First-principles data

GGA-PBE predicts that a sheet of PbSnS2 (+0.75% biaxial strain in its plane) (remark: doubtful) has an average electron effective mass of 0.22 m_0.
PBE+D3(BJ) predicts that BiBeLi (P4/nmm) (remark: without LO-TO splitting) has a maximum zone-center phonon frequency (no LO-TO splitting) of 473 cm^-1.
GGA-PBE gives Si5C3Ge2 (R3m) a density of states within about 0.2 eV of the Fermi energy of 0.224 states/eV per atom.
GGA-PBEsol gives PbSi5C5Sn (P3m1) (on the lattice of GeSi5C5Sn) a mean nearest-neighbour distance of 1.927 angstrom and an avg. NN distance at the Pb site (4 neighbors) of 2.679 angstrom.
GGA-PBE gives Pb3CdTeSe3 (Cm) a formation energy from the elements of -0.47 eV/atom.
GW (G0W0 from PBEsol) gives ordered Ba0.5Sr0.5Zr0.5Ti0.5O3 (Pmm2) a calculated bandgap energy of 4.14 eV.
GGA-PBEsol gives ordered Cd0.25Zn0.75Se (P-43m) ((001)-plane biaxial strain: +0.8%) a volume of 23.9 Å³/atom.
When ScCuO2 (R-3m) at ambient pressure is measured, the volume is 12.75 Å³/atom (diffraction). rigid-ion Morse (force field) predicts that delafossite ScCuO2 (R-3m) (at a pressure of 6 GPa) has a volume of 15.6 Å³/atom.